DFT results

crystal	symmetry	system	functional	remark	result	observed
hexagonal pentaniobium trisilicide	-	Pt_Si, Pt doping level: 16.7%	r²SCAN	-	density of electronic states g(E) within roughly 0.4 eV on either side of the Fermi level 0.617 states/eV per atom	-
Sr2RuH6	Fm-3m, #225	-	r²SCAN+SOC	-	formation energy -0.7 eV per atom	-
HgZn5Se3Te3	Cm	neutral Se vacancy (next to 2 Hg and 2 Zn), 36-atom cell, from the pure elements	r²SCAN	-	defect formation energy 1.9 eV	-
CoCu3Al (110) surface	I4mm, #107	3.8 Å thick film	GGA-PBEsol	-	γ_surf 1.7 J/m2	-
PtNiAl2	I-4m2, #119	Fe_Pt, 1-in-9 replacement	r²SCAN+rVV10	-	substitution energy 1.9 eV	-
molybdenum ditelluride	P-6m2, #187	2D sheet, 1-layer-thick film	r²SCAN+rVV10	-	CBM depth below vacuum 3.9 eV	MoTe2 (P63/mmc): electron affinity = 4.14 eV (film, 5.6 nm, UPS valence edge combined with the Tauc gap)
Ta5Te2	-	2D sheet	HSE06	-	density of electronic states g(E) within roughly 0.4 eV on either side of the Fermi level 0.475 states/eV per atom	-
HfV3O8	Cm, #8	v_V⁰ (site 2 of 3), 36 atoms per supercell	r²SCAN	-	average nearest-neighbor outward relaxation at the defect site 0.187 Å; maximum displacement of a host atom from its unrelaxed position 0.451 Å	-
L12 TiIr3	Pm-3m	-	TPSS	-	density of electronic states g(E) within roughly 0.4 eV on either side of the Fermi level 0.730 states/eV per atom	-
TaWRu6	P4/mmm, #123	B_i⁰, supercell size: 32 atoms, reference: pure elements	r²SCAN	-	defect formation energy -1.3 eV	-
TiVAl2	I4/mmm, #139	Ti_V⁰, supercell size: 36 atoms, reference: pure elements	r²SCAN+rVV10	-	defect formation energy -0.3 eV	-
CrNi5 (101) surface	P4/mmm, #123	9.5 Å thick film	r²SCAN	doubtful	electron work function 4.4 eV	-
WIrCo2	Ama2, #40	Mn_Co (next to 6 Co, 2 Ir and 4 W), 1-in-16 replacement	GGA-PBEsol	-	density of electronic states g(E) within roughly 0.4 eV on either side of the Fermi level 0.795 states/eV per atom; spin polarization ratio near the Fermi energy 0.41 %; maximum local spin moment 0.484 μ_B	-
Ba3Au4	R-3	-	r²SCAN	-	density of electronic states g(E) within roughly 0.4 eV on either side of the Fermi level 0.559 states/eV per atom	-
Sr3Ta2TiO9	P-3m1, #164	-	GGA-PBEsol	-	density of electronic states g(E) within roughly 0.4 eV on either side of the Fermi level 0.224 states/eV per atom	-
magnesium aluminum oxide	I4_1/amd, #141	-	RS-DDH	-	theoretical width of the largest electronic gap close to EF 8.649 eV; theoretical occupied-unoccupied gap 8.649 eV	-
RhTeBr	P2_1/m, #11	-	HSE06+D3	-	mean atomic volume 24 Å³/atom	-
CuFeI4	C2, #5	Ru_Fe, 1-in-6 replacement	GGA-PBEsol	-	maximum local spin moment 3.434 μ_B	-
HgBiAs	P3m1, #156	V_Hg⁰, 27 atoms per supercell	HSE06	-	density of electronic states g(E) within roughly 0.4 eV on either side of the Fermi level 0.197 states/eV per atom	-
HgP2	P-3m1	S substituting for P, 1 in 18	HSE06+D3(BJ)	-	theoretical occupied-unoccupied gap 0.000 eV	-
Ba2Au2Sn (010) surface	Immm, #71	9.6 Å thick film	GGA-PBEsol	-	γ_surf 0.6 J/m2	-
TaNbW6	P4/mmm, #123	Nb_Ta⁰, 32 atoms per supercell	HSE12s	-	density of electronic states g(E) within roughly 0.4 eV on either side of the Fermi level 0.345 states/eV per atom	-
PdPt2NiGe2	P3m1, #156	Cu_Pt (next to 4 Ge, 3 Pd and 3 Pt), 1-in-12 replacement	r²SCAN	-	a 4.012 Å; c lattice constant 6.436 Å; mean distance between the dopant and its 10 nearest neighbours 2.704 Å; ΔV/V (per-atom volumes) -0.641 %	-
Y3Au2Ga (110) surface	P4/mmm, #123	10.0 Å thick film	HSE06	-	density of electronic states g(E) within roughly 0.2 eV on either side of the Fermi level 0.489 states/eV per atom	-